First-principles data

compound; space group; system; observed; theory; volume per atom [Å³ per atom]
NbWS4; Cm; -; -; optB88-vdW; 19
CaBe2Ge2-type SrPt2As2; -; -; -; PET-OMat-S (machine-learned potential); 21
chalcopyrite CuAlS2; I-42d; -; volume 18.57 Å³/atom (diffraction); GGA-PBE; 19
TiGe; F-43m; -; -; GGA-PBE; 25
SrPt3O6; Cmmm; -; -; vdW-DF; 13
Cu3AsSe4; I-42m; -1.5% uniaxial strain along [100]; -; r²SCAN; 21
SnMoO5; Amm2; -; -; GGA-PBE; 15
PtPb; P63/mmc; -; volume 21.49 Å³/atom (diffraction); GGA-PBEsol; 22
LaTiO2Te; P4/mmm; -; -; SevenNet-0 (machine-learned potential); 19
CoNiSi4; P4/mmm; +1% biaxial strain in the (001) plane; -; DFT-LDA; 13
TaW2; Fmmm; -0.75% biaxial strain in the (001) plane; -; r²SCAN; 16
Ag2PdAl; F-43m; -; -; vdW-DF; 17
L10 AuAg; P4/mmm; +1.5% uniaxial strain along [100]; -; PBE+D3(BJ); 17
AlB3N4; P3m1; -; -; GFN1-xTB (tight binding); 7
SiC; C2/c; -; SiC (24-layer polytype, R3m): volume 10.37 Å³/atom (diffraction); r²SCAN; 10
Pb2BiNbO6; P4/mmm; -; -; MACE-MPA-0 (machine-learned potential); 16
InGa2Al3P6; Pm; -; -; DFT-LDA; 21
CuGaW2O8; P2; -; -; GGA-PBE; 11
CuCo2Ni; Pmm2; -; -; EAM (force field); 11
ordered HgSe0.5Te0.5; P3m1; -; -; Stillinger-Weber (force field); 31
ordered K0.5Na0.5Cl; P-3m1; +0.75% biaxial strain in the (0001) plane; -; GGA-PBE; 28
3R-MoS2; R3m; +2% uniaxial strain along [0001]; unstrained MoS2 (R3m): volume 17.61 Å³/atom (diffraction); DFT-LDA; 17
Pd4Au3Ag2Cd3; P-3m1; -; -; PET-OMat-S (machine-learned potential); 18
ordered Ta0.5Nb0.5N; C2; -0.5% biaxial strain in the (010) plane; -; GGA-PBE; 11
In2PN; P-4m2; -; -; GGA-PBE; 21
PtCu; P-6m2; -; -; PW91; 14
ScInN2; I41/amd; -; -; PET-MAD-S 1.6+D3(BJ) (machine-learned potential); 12
HfSnO4; P-4m2; -; -; MACE-MPA-0 (machine-learned potential); 12
ordered Ge0.25Si0.75O2; C2; -2% uniaxial strain along [001]; -; rigid-ion Morse (force field); 14
ordered ZnSi0.5Ge0.5Sb2; Pc; -; -; r²SCAN; 28
NaCl-type CaTe; -; -2% uniaxial strain along [001]; unstrained CaTe (Fm-3m): volume 31.93 Å³/atom (diffraction); PET-MAD-S 1.6 (machine-learned potential); 32
ordered Hf0.5Zr0.5O2; P-4m2; -1.2% biaxial strain in the (001) plane; -; GGA-PBE; 11